DFT results

CaBaTi₂O₆ in Amm2
functional: PET-OMAD-S (machine-learned potential)
remark: without LO-TO splitting
highest Γ-point phonon frequency: 780 cm⁻¹

NbNiPt in C2/c, +4.5% biaxial (001) strain at constant perpendicular cell length
functional: DFT-r2SCAN
remark: without LO-TO splitting
highest Γ-point phonon frequency: 242 cm⁻¹

delafossite LaCuO₂ in R3̄m
functional: WC
remark: without LO-TO splitting
highest Γ-point phonon frequency: 643 cm⁻¹
experimental value: highest zone-centre phonon = 652 cm⁻¹ (3-layer polytype, powder, Raman)

Ga₂BN₂Sb in Cm
functional: DFT-r2SCAN
remark: without LO-TO splitting
highest Γ-point phonon frequency: 1394 cm⁻¹

Ba₂LaNbO₆ in C2/m, uniaxial strain ε = +2% along [010]
functional: DFT-PBEsol
remark: without LO-TO splitting
highest Γ-point phonon frequency: 747 cm⁻¹

Cd₃Zn₂Te₅ in R3m, uniaxial strain ε = +3% along [112̄0]
functional: Stillinger-Weber (force field)
remark: without LO-TO splitting
highest Γ-point phonon frequency: 264 cm⁻¹

Ba₄RhAsBrCl in P2/m, uniaxial strain ε = +1% along [010]
functional: DFT-r2SCAN
remark: without LO-TO splitting
highest Γ-point phonon frequency: 151 cm⁻¹

Cu₃AsS₄ in I4̄2m
functional: DFT-PBEsol
remark: without LO-TO splitting
highest Γ-point phonon frequency: 329 cm⁻¹